DFT results

According to DFT (LDA), cubic LaZn (space group Pm-3m) has an atomic volume of 24.8 Å³/atom. Measurements on it find a volume of 26.37 Å³/atom (diffraction).
According to DFT-PBEsol, theta-aluminum oxide (+0.5% uniaxial strain along [010]) has an atomic volume of 9.5 Å³/atom. Experiment gives unstrained Al2O3 (C2/m) a volume of 9.37 Å³/atom (diffraction).
At the DFT-r2SCAN level, β-quartz silicon dioxide shows an atomic volume of 13.6 Å³/atom. In experiments on it, the volume is 13.23 Å³/atom (diffraction).
At the PET-MAD-S 1.6+D3(BJ) (machine-learned potential) level, monoclinic SnPtS4 (space group C2/m) (-1.5% biaxial strain in the (001) plane) shows an atomic volume of 20.5 Å³/atom.
According to PBE+D3(BJ), hexagonal NbMoSe2Te2 (space group P-6m2) (at 4.5 GPa) has an atomic volume of 20.7 Å³/atom.
According to DFT-PBE, hexagonal iron monoantimonide (space group P6_3/mmc) (no spin) has an atomic volume of 17.1 Å³/atom.
At the WC level, cubic AlIn3Sb4 (space group P-43m) shows an atomic volume of 33.6 Å³/atom.
At the vdW-DF-cx level, Ga2NP (space group P-3m1) shows an atomic volume of 13.0 Å³/atom.
At the DFT-PBEsol level, trigonal Ga2NAs (space group P3m1) shows an atomic volume of 16.6 Å³/atom.
According to DFT-PBEsol, hexagonal niobium phosphide (space group P-6m2) has an atomic volume of 15.6 Å³/atom.
According to DFT-PBE, orthorhombic In2Al2PBi3 (space group Pmm2) has an atomic volume of 32.6 Å³/atom.
At the PBE+D3(BJ) level, monoclinic Hf2Zr2Se5Te3 (space group Pm) shows an atomic volume of 26.0 Å³/atom.
According to DFT (LDA), rhombohedral MgZnO2 (space group R3m) (at 2 GPa) has an atomic volume of 11.5 Å³/atom.
At the DFT-PBEsol level, delafossite CuLaO2 (space group R-3m) shows an atomic volume of 17.7 Å³/atom. Experimentally, it has a volume of 18.10 Å³/atom (diffraction).
At the PET-OMat-S (machine-learned potential) level, rhombohedral CrVO3 (space group R3c) (-0.5% biaxial strain in the (0001) plane) shows an atomic volume of 10.5 Å³/atom.
According to PBE+D3(BJ), orthorhombic MoSSe (space group Imm2) has an atomic volume of 18.5 Å³/atom.
According to DFT-PBE, hexagonal AlBiO4 (space group P6_3mc) has an atomic volume of 26.4 Å³/atom.
At the DFT-PBEsol level, monoclinic Ir4InAlB4 (space group C2/m) shows an atomic volume of 11.8 Å³/atom.
At the DFT (LDA) level, Pd2NiCd (space group Pmm2) (no spin) shows an atomic volume of 14.1 Å³/atom.
According to SCAN, cubic VIr3 (space group Pm-3m) has an atomic volume of 13.3 Å³/atom. Experimentally, it has a volume of 13.83 Å³/atom (diffraction).
At the PET-OMAD-S (machine-learned potential) level, orthorhombic zirconium germanate (space group Cmmm) shows an atomic volume of 11.1 Å³/atom. When ZrGeO4 (I41/a) is measured, the volume is 10.41 Å³/atom (diffraction).
According to DFT-PBEsol, AlB2-type tungsten diboride (space group P6/mmm) has an atomic volume of 8.7 Å³/atom. As measured, it has a volume of 8.03 Å³/atom (diffraction).
At the MACE-MPA-0 (machine-learned potential) level, tetragonal Y2Co2O3S3 (space group P-4m2) shows an atomic volume of 16.1 Å³/atom.
At the MACE-MPA-0 (machine-learned potential) level, tetragonal Cu3Ag3Sn2 (space group P4mm) (-1.5% biaxial strain in the (001) plane) shows an atomic volume of 17.1 Å³/atom.
At the PBE+D3(BJ) level, trigonal In8Te2Se3S3 (space group P3m1) (+0.8% uniaxial strain along [1-100]) shows an atomic volume of 29.8 Å³/atom.
At the DFT-PBEsol level, tetragonal TiVO4 (space group P-42_1m) (+1% biaxial strain in the (001) plane) shows an atomic volume of 10.1 Å³/atom.
According to DFT-PBEsol, cubic LiYCu4 (space group F-43m) has an atomic volume of 14.7 Å³/atom.
According to PET-OMat-S (machine-learned potential), akimotoite (magnesium metasilicate) (space group R-3) (-2% uniaxial strain along [0001]) has an atomic volume of 8.9 Å³/atom. Experimentally, unstrained MgSiO3 (R-3) has a volume of 8.75 Å³/atom (diffraction).
According to rev-vdW-DF2, trigonal GeBiSb3S7 (space group P3m1) has an atomic volume of 23.9 Å³/atom.
According to DFT-r2SCAN, YLuScAlO6 (space group R3) has an atomic volume of 12.0 Å³/atom.
At the DFT-r2SCAN level, SnPbSeTe (space group P4/mmm) (+3% uniaxial strain along [001]) shows an atomic volume of 31.9 Å³/atom.
According to Stillinger-Weber (force field), HgZnSSe (space group Pmm2) has an atomic volume of 23.9 Å³/atom.